Computed values

[r2SCAN] GaGeO3 (P-31m, trigonal) (remark: doubtful): lattice thermal conductivity along the c axis at 300 K = 22.41 W/(m K)
[r2SCAN] Ga5As2Sb3 (R3m) (remark: doubtful): lattice thermal conductivity along the c axis at 300 K = 15.08 W/(m K)
[PBEsol] CsZnSb (P63/mmc) (remark: doubtful): lattice thermal conductivity along the c axis at 300 K = 1.006 W/(m K)
[PBEsol] ordered Hg0.125Zn0.875Te (P3m1, trigonal) (remark: doubtful): lattice thermal conductivity along the c axis at 300 K = 1.865 W/(m K)
[r2SCAN] Y2PbSnO6 (R-3) (remark: doubtful): lattice thermal conductivity along the c axis at 300 K = 3.005 W/(m K)
[PBEsol] GaAl2N3 (I4/mmm, tetragonal), P = 20 GPa (remark: doubtful): lattice thermal conductivity along the c axis at 300 K = 39.14 W/(m K)
[r²SCAN+D3(BJ)] rhombohedral Bi2Te3 (R-3m) (remark: doubtful): lattice thermal conductivity along the c axis at 300 K = 0.574 W/(m K); vs measured: thermal conductivity = 0.7 W/(m K) (rhombohedral, along c, approximate value)
[r2SCAN] Ga3B2As4Sb (R3m, rhombohedral) (remark: doubtful): lattice thermal conductivity along the c axis at 300 K = 19.49 W/(m K)
[PBEsol] ScIn3GaN5 (R3m, rhombohedral) (remark: doubtful): lattice thermal conductivity along the c axis at 300 K = 22.01 W/(m K)
[rev-vdW-DF2] β-gallium(II) sulfide (P6_3/mmc, hexagonal), initial space group P63/mmc (remark: doubtful: two programs disagree under rev-vdW-DF2): lattice thermal conductivity along the c axis at 300 K = 1.840 W/(m K); vs measured: thermal conductivity = 10 W/(m K) (single crystal, in the basal plane, 295 K, steady-state heat flow)
[r2SCAN] GaAl2BN4 (I-42m, tetragonal) (remark: doubtful: two programs disagree under PBEsol): lattice thermal conductivity along the c axis at 300 K = 68.26 W/(m K)
[PET-OMAD-S (machine-learned potential)] CdHgZn3Se5 (R3m) (remark: doubtful: the k-mesh, or the interpolation on it, may be too coarse): lattice thermal conductivity along the c axis at 300 K = 0.599 W/(m K)
[r2SCAN] MgCdO2 (R3m) (remark: doubtful: two programs disagree under PBEsol): lattice thermal conductivity along the c axis at 300 K = 15.27 W/(m K)
[r2SCAN] Ge2Si (I-4m2, tetragonal) (remark: doubtful: two programs disagree under PBEsol): lattice thermal conductivity along the c axis at 300 K = 47.53 W/(m K)
[PBEsol] Ag2CdSiS4 (I-42m, tetragonal) (remark: doubtful: two programs disagree under PBEsol): lattice thermal conductivity along the c axis at 300 K = 0.745 W/(m K)
[PBEsol] In5Ga2As3Sb4 (R3m) (remark: doubtful): lattice thermal conductivity along the c axis at 300 K = 5.283 W/(m K)
[PBEsol] HgGa4Bi4Se (R3m, rhombohedral) (remark: doubtful: two programs disagree under PBEsol): lattice thermal conductivity along the c axis at 300 K = 1.777 W/(m K)
[PBEsol] ordered Sn0.125Si0.875 (R3m, rhombohedral) (remark: doubtful): lattice thermal conductivity along the c axis at 300 K = 13.90 W/(m K)
[r2SCAN] AgLi2AsS4 (I-42m) (remark: doubtful): lattice thermal conductivity along the c axis at 300 K = 1.445 W/(m K)
[r2SCAN] Pb2GeSi7 (R3m) (remark: doubtful; metallic, and in good metals electrons carry most of the heat; the lattice part leaves out scattering by electrons, so may be too high): lattice thermal conductivity along the c axis at 300 K = 11.35 W/(m K)
[r2SCAN] Ga3In2As4Sb (R3m, rhombohedral) (remark: doubtful): lattice thermal conductivity along the c axis at 300 K = 6.941 W/(m K)
[r2SCAN] Al3AsSb2 (P3m1, trigonal), (0001) plane strained biaxially by -2.4% (remark: doubtful: two programs disagree under PBEsol): lattice thermal conductivity along the c axis at 300 K = 35.42 W/(m K)
[r2SCAN] CaAl2TiO6 (R-3, rhombohedral) (remark: doubtful): lattice thermal conductivity along the c axis at 300 K = 4.677 W/(m K)
[r2SCAN] ZnGeN2 (zinc germanium nitride) (R-3m, rhombohedral) (remark: doubtful): lattice thermal conductivity along the c axis at 300 K = 4.384 W/(m K)